Computed values

Q: What does PBE+D3 give for bcc Cu?
A: The volume is 11 Å^3/atom.
When Cu (Fm-3m) is measured, the volume is 11.81 Å³/atom (diffraction).

Task: estimate the MACE-MPA-0 (machine-learned potential) result for Nb2C (space group Pbcn).
Answer: volume 14 Å^3/atom

Task: estimate the MACE-MPA-0 (machine-learned potential) result for SrCaPI (space group Pmm2) (at 1.5 GPa).
Answer: volume 41 Å^3/atom

Q: What does DFT (PBE) give for the Ru-Pt compound Ru5Pt (space group P-6m2, hexagonal)?
A: The volume is 14 Å^3/atom.

Task: estimate the CHGNet 0.3.0 (machine-learned potential) result for zircon-type ZrSiO4.
Answer: volume 11 Å^3/atom
When it is measured, the volume is 10.90 Å³/atom (diffraction).

Task: estimate the rev-vdW-DF2 result for ordered W0.25Mo0.75O3 (space group Pm, monoclinic) (+4.5% biaxial strain in the (001) plane).
Answer: volume 13 Å^3/atom

Task: estimate the DFT (PBEsol) result for rock-salt SnS (space group Fm-3m, cubic).
Answer: volume 24 Å^3/atom
Experimentally, it has a volume of 24.39 Å³/atom (diffraction).

Task: estimate the DFT (PBEsol) result for ruthenium cobalt nickel silicide (RuCoNiSi6) (space group P3m1, trigonal) (-2% uniaxial strain along [1-100]).
Answer: volume 13 Å^3/atom